Computed values

Pd7Sn [Fm-3m]; r²SCAN+SOC; enthalpy of formation -0.27 eV per atom
Hf3ZrPd2 [P4mm]; mBEEF; enthalpy of formation -0.57 eV per atom
beryllia [P6_3/m]; r2SCAN meta-GGA; enthalpy of formation -2.91 eV per atom [experimental value: BeO (P63mc): formation enthalpy -609.4 kJ/mol, or -3.158 eV/atom (298 K, Kubaschewski thermochemical tables)]
FrAgS [Cmcm]; r2SCAN meta-GGA; enthalpy of formation -0.79 eV per atom
Ir2Cu3Al3 [P-62m]; revTPSS; enthalpy of formation -0.39 eV per atom
Al2GeS [I-42d]; GGA-PBEsol; enthalpy of formation -0.40 eV per atom
ZrTi2AgN [P4/mmm]; GGA-PBEsol; enthalpy of formation -0.87 eV per atom
Hf3Cu [P4/mmm]; PET-OMat-S (machine-learned potential); enthalpy of formation -0.10 eV per atom
tungsten trisulphide [Imma]; SCAN+rVV10; enthalpy of formation -0.30 eV per atom
TiTaZrAl5 [P4/mmm]; r²SCAN-L; enthalpy of formation -0.38 eV per atom
TiHf2S2Se4 [C2]; DFT-LDA (remark: doubtful: it includes the strain energy of another functional's geometry); enthalpy of formation -1.35 eV per atom
Nb2W2CN3 [P3m1]; GGA-PBEsol; enthalpy of formation -0.76 eV per atom
CdSb2PbO6 [R3]; SCAN+rVV10; enthalpy of formation -1.22 eV per atom
ScSiSe3 [R-3]; HSE06+D3(BJ); enthalpy of formation -1.24 eV per atom
ScIn2 [P6/mmm]; MACE-MPA-0 (machine-learned potential); enthalpy of formation -0.27 eV per atom
Nb5Cr [Cmmm]; MACE-MPA-0 (machine-learned potential); enthalpy of formation 0.04 eV per atom
ordered AlP0.5Sb0.5 [Pmn2_1]; PET-OMAD-S (machine-learned potential); enthalpy of formation -0.29 eV per atom
PbSiCSn [R3m]; PET-OMat-S (machine-learned potential); enthalpy of formation 0.64 eV per atom
CuZnCl3 [Cmc21]; r²SCAN+D3(BJ); enthalpy of formation -1.02 eV per atom
hexagonal GOS; GGA-PBEsol; enthalpy of formation -3.23 eV per atom [experimental value: formation enthalpy -1744 kJ/mol, or -3.615 eV/atom (powder, average of compiled experimental values)]
KLiZnSe2 [I-4m2]; PET-OMat-S (machine-learned potential); enthalpy of formation -1.08 eV per atom
Ag2HgGeS4 [I-42m]; HSE06 hybrid DFT; enthalpy of formation -0.31 eV per atom
K2BeGeCl6 [R3]; PET-OMat-S (machine-learned potential); enthalpy of formation -1.65 eV per atom
Ba3W2O9 [R-3m]; DFT-LDA; enthalpy of formation -3.16 eV per atom